DFT results

In the lab, the (10-10) surface of ZnO (P63mc) shows an ionisation energy of 7.82 eV ((10-10) face). We ran LDA on the (10-10) face of ZnO (film thickness 5.7 Å) and found that its VBM depth below vacuum is 6.28 eV. We ran SevenNet-0 (machine-learned potential) on Ca$_{3}$GeS (No. 221) and found that its incompressibility is 52 GPa. When Y$_{2}$ScAlN$_{4}$ (No. 160) is calculated with PBE, the elastic constant C$_{33}$ is 379.2 GPa and the elastic constant C$_{44}$ is 110.3 GPa. When the (11-20) face of WC-type TaN (film thickness 7.3 Å) is calculated with PBEsol, the specific surface energy is 3.45 J/m2.